{"formula": "Mo3TlTe3", "sg": "P63/m", "case": "-2.4% uniaxial strain along [0001]", "measured": "unstrained Mo3TlTe3 (P63/m): volume 25.20 Å³/atom (diffraction)", "xc": "PET-MAD-S 1.6 (machine-learned potential)", "average volume per atom [Å³ per atom]": 27}
{"formula": "monoclinic Na2Sb2TeSe3", "sg": "Pm", "case": "-3% equibiaxial strain in (001)", "xc": "GW (G₀W₀@PBE)", "theoretical lowest direct band-gap energy E_dir [eV]": 1.635}